DFT results

crystal	symmetry	case	functional	remark	computed energy band gap [eV]	expt.
SiCl4	I-42m	cell parameters taken from SiBr4	HSE06+D3	-	7.22	-
MgIr3	Imm2	at 3 GPa	HISS+SOC	-	0.00	-
TiV2Co6Sn3	Immm	-	DFT-LDA	-	0.00	-
ZrMnCoGe	F-43m	+3% biaxial strain in the (001) plane	HSE06 hybrid DFT	-	0.94	-
NaLiCdO2	C2/m	biaxially strained by +2.25% in the (001) plane	HSE06 hybrid DFT	-	2.40	-
Li3O	P-31m	cell parameters taken from Ag3O	HSE06 hybrid DFT	-	0.00	-
SnBr2	C2/m	at 6 GPa	HSE06 hybrid DFT	-	1.69	SnBr2 (Pnma) at ambient pressure: band gap 3.4 eV (powder, 300 K, diffuse reflectance)
Ga5Al2P3Sb4	R3m	biaxially strained by +1.5% in the (0001) plane	AM05	-	0.00	-
CdSnBr6	R-3	-	optB88-vdW	-	0.75	-
Nb3IrNi2	P4/mmm	-	DFT-LDA	-	0.00	-
BaPtCuZn	R3m	-	PBEsol+SOC	-	0.00	-
K6O2S	P-31m	-	DD-r2SCANH+SOC	-	3.39	-
Ba4Ge3O10	I4/mmm	-	PBEsol+D3	-	0.35	-
Mg3ZnS3Te	R3m	-	PBEsol+U	-	1.73	-
Al4PAs3	Amm2	-	DFT (PBEsol)	-	1.18	-
Be2Zn3CdSe2Te4	C2	-	HSE06 hybrid DFT	-	2.15	-
WSTe	P-3m1	biaxially strained by +0.8% in the (0001) plane	HSE06+D3(BJ)	-	0.75	-
Ta6O	C2/m	at 10 GPa	DFT (PBEsol)	-	0.00	-
Ga2NP	R3m	-1% uniaxial strain along [1-100]	TASK	-	0.00	-
KLaTi2O6	Imm2	-	HSE06 hybrid DFT	-	3.47	-
PbSi3	P3m1	cell parameters taken from SnSi3	r2SCAN meta-GGA	-	0.00	-
V4GaC2As	P-6m2	-	LAK	-	0.00	-
Mg2Zr3TiO10	Cm	-	HSE06 hybrid DFT	-	5.13	-
GeSSe	P21/m	-	HSE06 hybrid DFT	-	0.51	-
MgZrN2	R-3m	biaxially strained by -3% in the (0001) plane	r2SCAN meta-GGA	-	1.13	-
InGa3Al4P8	R3m	-	HISS	-	2.14	-
W4Mo	C2/m	-	HSE06 hybrid DFT	-	0.00	-
Si5C3Ge2	I-4m2	-0.8% biaxial strain in the (001) plane	HISS	-	0.00	-
Y2InGa	Amm2	-	HSE06 hybrid DFT	-	0.00	-
HfWC	P31m	-	HSE06 hybrid DFT	-	0.00	-
LaZrC	Pmmn	-	HSE12s	-	0.00	-
InGaN2	R3m	-	rev-vdW-DF2	doubtful: the gap is so narrow that the bands may be crossed or inverted	0.09	In0.5Ga0.5N (alloy, wurtzite, P63mc): band gap 1.75 eV (film, 295 K, optical absorption)